formula & symmetry & case & theory & remark & calculated band gap [eV] & experimental value \\
\hline
Cd$_2$Zn$_3$S$_3$Te$_2$ & R3m & under biaxial strain of +1% in the (11$\bar{2}$0) plane & PBE & - & 0.00 & - \\
MnFe$_2$Ni$_3$ & P4/mmm & under biaxial strain of -1% in the (001) plane & PBE & - & 0.00 & - \\
SnGeIn$_4$Te$_8$ & - & 2D slab & HSE06 & - & 0.00 & - \\
Ti2CuZnSi4 & P-4m2 & on the lattice of Hf2CuZnSi4 & PBE & - & 0.00 & - \\
V$_2$NbN$_3$ & P$\bar{3}$m1 & keeping the Hf$_2$NbN$_3$ lattice & PBEsol & - & 0.00 & - \\
ordered Sn$_{0.5}$Ge$_{0.5}$Se & - & 2D slab & LDA & doubtful: the k-points may have missed a band edge, or a crossing of bands & 1.00 & - \\
Ba$_2$ZnTeO$_6$ & Fm$\bar{3}$m & - & PBE & doubtful & 0.44 & Ba2ZnTeO6 (12-layer polytype, R-3m): band gap 3.52 eV (powder, UV-visible absorption) \\
BP & P6$_3$mc & P = 10 GPa & PBE0@PBE & - & 1.96 & BP (adamantine, F-43m) at ambient pressure: band gap 2.0 eV (300 K) \\
Sc$_2$Ge$_2$Se$_5$ & P$\bar{3}$m1 & - & GW (G0W0 from PBE) & - & 1.09 & - \\
alpha-MgCl2 & R-3m & at 4 GPa & HSE06@PBE & - & 7.14 & MgCl2 (R-3m) at ambient pressure: band gap 9.2 eV \\
YRu3Si2 & P6/mmm & -1% biaxial strain in the (11-20) plane & PBEsol & - & 0.00 & - \\
rhombohedral Ba$_2$BiSbO$_6$ & - & - & PBE & - & 1.80 & - \\